With DFT-r2SCAN, we obtain for a (110) film of GaSb (about 9 Å thick, with N for the outermost Sb) a density of states within about 0.2 eV of the Fermi level of 0.507 states/eV per atom.

With PW91, we obtain for the CoRuAl₂ (1 1 0) surface (P4/mmm) (8.2 Å slab) a work function of 4.63 eV.

Calculations on Mn substituting for Ti in ilmenite TiFeO3 (R-3) (12.5% Mn) with DFT-PBEsol yield a lattice constant a of 5.005 Å, a lattice constant c of 13.88 Å, a mean distance from the doped site to its 6 nearest neighbours of 1.939 Å and a change in volume per atom of -0.778 %.

Calculations on the arsenopyrite FeAsS (0 0 1) surface (10.5 Å slab) with DFT (LDA) (remark: doubtful) yield a work function of 5.05 eV.

With DFT-r2SCAN, we obtain for Ga₂AlPAs₂ (Cm) (remark: doubtful) an electron effective mass of 0.23 electron masses.

With DFT-PBEsol, we obtain for the B₂NP (112̄0) surface (R3m) (7.2 Å slab) a calculated band gap of 0.17 eV.

Calculations on SrPd2Ge2 (Fmmm) with DFT-r2SCAN yield a volume of 19.9 Å³ per atom.

With DFT-PBEsol, we obtain for La₂Pt₃AuSn₂Si₂ (C2) (remark: doubtful: the cell and its end members may not have kept one structure) an energy of mixing from La2Pt3AuSi4 and La2Pt3AuSn4 in the C2 structure of 86.98 meV/atom.

With DFT-r2SCAN, we obtain for a neutral carbon vacancy in CrMo₃C₂N₂ (P6̄m2) (periodic cell with 32 atoms) a density of states within about 0.4 eV of the Fermi level of 0.464 states/eV per atom.

With DFT-PBEsol, we obtain for Mg substituting for Y in YSc2N3 (Pmmm) (1 in 4) a substitution energy of 2.95 eV.

With DFT-PBEsol, we obtain for a neutral selenium vacancy (site 4 of 5) in ordered Cd₀.₂Zn₀.₈Se (Cm) (periodic cell with 30 atoms) a calculated widest gap near the Fermi level of 0.967 eV and a calculated gap between filled and empty levels of 0.967 eV. In experiments on Cd0.2Zn0.8Se (alloy, zincblende, F-43m), the band gap is 2.37 eV (film, 300 K, spectroscopic ellipsometry).

Calculations on the (110) surface of ZrWTe8 (P422) (18.3 Å film) with MACE-MPA-0 (machine-learned potential) yield a surface energy of 0.13 J/m².

With revPBE, we obtain for Co₂PtNi (Cmmm) a density of states within about 0.4 eV of the Fermi level of 1.139 states/eV per atom, a spin polarisation near the Fermi level of -65.50 % and a largest spin moment on one atom of 1.755 μB.

With r2SCAN+D3(BJ)-ATM, we obtain for a neutral scandium antisite on the cadmium site in ScCdInO₄ (R3m) (periodic cell with 49 atoms) a calculated widest gap near the Fermi level of 2.019 eV and a calculated gap between filled and empty levels of 0.000 eV.

Calculations on the α-PbF₂ (0 1 0) surface (7.7 Å slab) with LAK yield an ionization energy of 6.90 eV.

With rev-vdW-DF2, we obtain for an isolated sheet of orthorhombic GeSe (thickness of 2 layers) a mean distance to the nearest neighbour of 2.554 Å, a height between the outermost atoms of 8.121 Å and a mean spacing of the layers of 5.544 Å.

With DFT-PBEsol, we obtain for HfWN₂ (P6̄m2) a volume of 10.8 Å³ per atom.

Calculations on a neutral tantalum vacancy (6-fold site) in Ta₂NbN₃ (P6̄) (36-atom host supercell, chemical potentials taken from the elemental phases) with DFT-PBE yield a formation energy of 3.88 eV.

With DFT-PBEsol, we obtain for the ordered In₀.₅Ga₀.₅P₀.₅As₀.₅ (112̄0) surface (P3m1) (8.1 Å slab) a surface energy of 0.47 J/m².

With MACE-MPA-0+D3(BJ) (machine-learned potential), we obtain for substitutional antimony on the selenium site in a sheet of ordered AlTe₀.₅Se₀.₅ (1 out of 9) a substitution energy of 1.60 eV.

With DFT-PBEsol, we obtain for a (111) surface slab of Ta (≈13 Å thick, Ta → Ti substitution at the outermost Ta sites) a density of states within about 0.2 eV of the Fermi level of 1.423 states/eV per atom.

With DFT-PBEsol, we obtain for the InN (101̄0) surface (15.5 Å slab) an electron affinity of 5.06 eV. Experimentally, InN (P63mc) has an electron affinity of 5.8 eV (approximate).

With DFT-PBEsol, we obtain for a neutral tellurium antisite on the indium site (6-fold site) in In₃Te₄ (Fd3̄m) (supercell size: 28 atoms, chemical potential limit: In-rich) a formation energy of 1.88 eV.

Calculations on substitutional chromium on the vanadium site in Ti₃V₂Si₃ (P6₃/mcm) (1 out of 8) with DFT-PBE yield a density of states within about 0.4 eV of the Fermi level of 0.689 states/eV per atom.

With revTPSS, we obtain for zinc-blende Si₀.₅Ge₀.₅ (remark: doubtful: it includes the strain energy of another functional's geometry) an energy of mixing from Ge and Si in the Fd-3m structure of 19.69 meV/atom.

With PW91, we obtain for C substituting for N (next to 2 Mo and 4 Nb) in NbMoN2 (Pmm2) (6.25% C) a density of states within about 0.4 eV of the Fermi level of 0.365 states/eV per atom.

Calculations on substitutional platinum on the nickel site in TiNiSi₄ (P4/mmm) (1 out of 4) with DFT-r2SCAN yield a substitution energy of -0.06 eV.

With PET-OMat-S (machine-learned potential), we obtain for a neutral indium vacancy (site 2 of 2) in In₂AlSb₃ (P3m1) (24-atom host supercell, chemical potentials taken from the elemental phases) a formation energy of 2.20 eV.

Calculations on Sn substituting for P in Li2PNO2 (Cmc21) (1 in 6) with DFT-r2SCAN yield a substitution energy of 6.51 eV.

With DFT-PBEsol, we obtain for a (110) surface slab of RuNiSi₂ (≈8 Å thick, Ru → V substitution at the outermost Ru sites) a density of states within about 0.2 eV of the Fermi level of 0.493 states/eV per atom, a spin polarisation near the Fermi level of 7.12 % and a largest spin moment on one atom of 1.311 μB.

Calculations on Li₃AgC₂O₆ (P1) with DFT-PBE (remark: doubtful: it includes the strain energy of another functional's geometry) yield a formation energy of -1.57 eV per atom.

Calculations on PtNiSi₂ (P4mm) with DFT-PBEsol yield a density of states within about 0.2 eV of the Fermi level of 0.262 states/eV per atom and a mean Fermi velocity of 5.657 10⁵ m/s.